- SnSi₂Ge₃ (I-4m2): PBE0@PBE calculated electronic band gap 1.47 eV
- ZnO (zinc(II) oxide), (10-10) slab, slab thickness = 5.7 Å: PBE0@PBE calculated electronic band gap 3.70 eV; vs experimental value: bulk ZnO (wurtzite, P63mc): band gap 3.2 eV
- TaW, (010) film, about 9 Å thick ({110} on the underlying cubic axes), with Nb for the outermost Ta: GGA-PBEsol calculated electronic band gap 0.00 eV
- HfSiO₄ (hafnium orthosilicate) (I4₁/amd): GGA-PBEsol calculated electronic band gap 5.30 eV; vs experimental value: HfSiO4 (amorphous): band gap 6.0 eV
- NiAl7 (P-6m2): GGA-PBEsol calculated electronic band gap 0.00 eV
- In₄Se₃S (Pm): HSE06+D3(BJ) calculated electronic band gap 1.17 eV
- karelianite (vanadium(III) oxide), (0001) slab, slab thickness = 7.2 Å: AM05 calculated electronic band gap 0.00 eV; vs experimental value: bulk V2O3 (monoclinic, antiferromagnetic insulator, C2/c): band gap 0.75 eV (single crystal, optical conductivity)
- BN, sheet: LDA calculated electronic band gap 4.60 eV
- Sb₂STe₂ (C2/m): HSE06@PBE calculated electronic band gap 0.41 eV
- β-gallium(III) oxide (100), slab thickness = 6.0 Å: GLLB-SC calculated electronic band gap 4.68 eV; vs experimental value: bulk Ga2O3 (β, C2/m): optical gap 4.7 eV (single crystal, (100) face, UV transmission)
- PtAgIrAu₃ (P4mm): WC calculated electronic band gap 0.00 eV
- β-gallium(II) selenide (P6₃/mmc), 2D form, 4-layer: PBE+rVV10L calculated electronic band gap 1.09 eV; vs experimental value: GaSe (P63/mmc): optical gap 3.3 eV (nanostructure, 1 layer, cathodoluminescence)
- WMo (P21/m): r²SCAN calculated electronic band gap 0.00 eV
- Fe (iron), (110) thin film, about 14 Å thick, with copper in place of the outermost iron: LDA calculated electronic band gap 0.00 eV
- InGaAlAs₃ (010) (Imm2), slab thickness = 6.2 Å: PBE0@PBE calculated electronic band gap 1.60 eV
- ScCuO₂ (C2/m): LDA calculated electronic band gap 2.16 eV; vs experimental value: ScCuO2 (phase not stated): optical gap 3.3 eV
- Cu₃Ga (0001) (P6₃/mmc), slab thickness = 8.5 Å: GGA-PBE calculated electronic band gap 0.00 eV
- Y₂Pt₂BiSb (11-20) (R3m), slab thickness = 9.4 Å: rVV10 (remark: doubtful: so small a gap may close between the k-points) calculated electronic band gap 0.03 eV
- Sc₂TiSiO₇ (010) (Cm), slab thickness = 12.9 Å: LDA calculated electronic band gap 3.84 eV
- SiC (Imm2): PBE0 calculated electronic band gap 1.88 eV; vs experimental value: SiC (α, P63mc): band gap 3.1 eV (300 K)
- insoluble anhydrite (calcium sulphate), (100) slab, slab thickness = 7.0 Å: PBE0@PBE calculated electronic band gap 8.23 eV
- Al₂NP (11-20) (P3m1), slab thickness = 8.6 Å: rSCAN calculated electronic band gap 1.53 eV
- Cd2SSe (P3m1), (11-20) surface, 8.4 Å film: AM05 calculated electronic band gap 1.91 eV
- WMoSi₄ (100) (C2/m), slab thickness = 3.9 Å: LDA calculated electronic band gap 0.00 eV
- vacancy-ordered double perovskite cesium hexabromoplatinate (110), slab thickness = 7.5 Å: GGA-PBEsol calculated electronic band gap 1.59 eV; vs experimental value: bulk Cs2PtBr6 (Fm-3m): optical gap 1.88 eV (powder)
- Sc₂SnGeSb₂Te₈ (C222): r²SCAN calculated electronic band gap 0.00 eV
- BaSi₂ (barium disilicide), (11-20) thin film, about 10 Å thick, with lanthanum in place of the outermost barium: LDA calculated electronic band gap 0.00 eV
- ScInAl₂O₆ (R3): GGA-PBEsol calculated electronic band gap 3.43 eV
- AuAgZn2 (Fm-3m), (110) surface, 8.8 Å film: GGA-PBEsol calculated electronic band gap 0.00 eV
- Sn₂Ge₆SeS₇ (Cm): LDA calculated electronic band gap 0.88 eV
- SnSi₅ (P3m1): PBE0 (remark: doubtful: the step to a band edge, which was taken from another method's bands, may not hold here) calculated electronic band gap 1.24 eV
- CdZnTe₂ (I-42d): HSE06@PBE calculated electronic band gap 1.76 eV